First-principles data

## Ta-Cr compound Ta5Cr (No. 65), (010)-oriented surface, 13.6 Å thick film
WC results
WF: 4.4 eV

## Zr3TiTe8, Bi substituting for Te (next to 1 Ti and 2 Zr) in a sheet, 1 in 24
DFT-PBEsol results
WF: 4.8 eV

## Au2Cu3 (R-3m), (0001) surface, 3.6 Å film
DFT-HSE06 results
remark: doubtful: the k-mesh, or the interpolation on it, may be too coarse
WF: 5.1 eV

## Mg-Ag-Ga compound Mg4AgGa5 (No. 123), (101)-oriented surface, 11.9 Å thick film
BEEF-vdW results
remark: doubtful: the cells may differ in a second way, such as a distortion that only some of them made, so their differences needn't come from the stated change
WF: 3.9 eV

## Co-Ni-Al compound Co3Ni2Al5, thin (101)-oriented layer, roughly 11 Å in thickness, a {510} face of the cubic parent, outermost aluminum substituted with copper
DFT-r2SCAN results
remark: doubtful
WF: 4.3 eV

## Ta-Nb-Ru-Cu compound Ta2NbRu2Cu, thin (110)-oriented layer, about 8 Å thick, with cobalt in place of the outermost ruthenium
DFT-HSE06 results
WF: 4.1 eV

## Ba-Pd-Ni-Ga compound BaPdNiGa (No. 160), (11-20)-oriented surface, 4.3 Å thick film
vdW-DF-cx results
WF: 3.5 eV

## MgPd2As (Pnma), (001) surface, 14.0 Å film
DFT-PBEsol results
WF: 4.5 eV

## Ti2FeIn, (110) film, about 8 Å thick (on the ordered crystal's own axes), with Ga for the outermost In
DFT (LDA) results
WF: 4.5 eV

## Mg-Pd-Zn compound Mg3PdZn (No. 12), (110)-oriented surface, 8.7 Å thick film
MS-B86bl results
WF: 3.4 eV

## manganese nitride Mn3N (No. 187), (11-20)-oriented surface, 6.4 Å thick film
DFT-HSE06 results
remark: doubtful: the result may owe much to the strain of another method's geometry
WF: 3.6 eV

## MoMnFeAl (F-43m), (110) surface, 4.1 Å film
rMS-RPBEl results
remark: doubtful
WF: 4.6 eV

## Hf2Zr7 (P-62m), (10-10) surface, 14.9 Å film
DFT-HSE06 results
WF: 4.3 eV

## yttrium scandium sulfide YSc5S6 (No. 12), (010)-oriented surface, 11.0 Å thick film
DFT-HSE06 results
WF: 2.9 eV

## Ti-Co-Ag compound Ti4Co5Ag (No. 123), (110)-oriented surface, 6.3 Å thick film
r2SCAN+rVV10 results
WF: 4.5 eV

## La-Ag-Cu compound La5Ag4Cu (No. 123), (101)-oriented surface, 14.5 Å thick film
DFT-PBEsol results
WF: 3.3 eV

## Ir-Co compound IrCo8 (No. 139), (001)-oriented surface, 5.3 Å thick film
DFT-HSE06 results
remark: doubtful: the cells may be in different spin or electronic states, so their differences needn't come from the stated change
WF: 4.3 eV

## InZrSeS (No. 160), (11-20)-oriented surface, 3.6 Å thick film
SCAN+rVV10 results
WF: 4.4 eV

## Ru-Ir-Ni-Al compound Ru4IrNiAl4 (No. 99), (110)-oriented surface, 8.3 Å thick film
DFT-PBEsol results
WF: 5.0 eV

## La-Y-Ag-Zn compound LaYAgZn (No. 99), (110)-oriented surface, 7.7 Å thick film
EV93 results
WF: 2.8 eV

## Sr2CaAu2 (P4/mbm), (101) surface, 11.8 Å film
DFT-r2SCAN results
WF: 2.7 eV

## Mn2TiS4 (Cm), (010) surface, 6.4 Å film
DFT-PBEsol results
WF: 5.0 eV

## NiTa2Se6 (C2/m), sheet, 2 layers
BEEF-vdW results
WF: 5.4 eV

## HfPd8Al2 (Immm), (001) surface, 12.2 Å film
DFT-r2SCAN results
WF: 4.7 eV

## Mo2STe3, As replacing Te (site 2 of 3) in a sheet, sublattice concentration 1/18
DFT-HSE06 results
remark: doubtful
WF: 5.4 eV

## CaIrNiP2 (I-4m2), (100) surface, 5.9 Å film
r2SCAN+rVV10 results
WF: 4.0 eV

## Ca-Mg-Ag compound Ca3Mg2Ag (No. 123), (110)-oriented surface, 5.2 Å thick film
DFT-PBEsol results
WF: 2.9 eV

## palladium (No. 225), (111)-oriented surface, 8.9 Å thick film
DFT-PBEsol results
WF: 5.4 eV
experiment: work function 5.67 eV ((111) face, from a review of measurements)

## Sr-Pt-Al compound Sr2Pt2Al3 (No. 12), (001)-oriented surface, 6.5 Å thick film
r2SCAN+SOC results
WF: 3.6 eV

## Mg-Hf-Ni compound MgHf2Ni2, thin (100)-oriented layer, roughly 7 angstroms thick, using the ordered phase's crystallographic axes, outermost hafnium atoms replaced by zirconium
DFT-HSE06 results
WF: 3.8 eV

## RuB, (10-10) film, about 12 Å thick, with Ga for the outermost B
MS0 results
WF: 4.2 eV

## Ni2GeSi (Pmc21), (010) surface, 16.9 Å film
DFT-PBEsol results
WF: 4.4 eV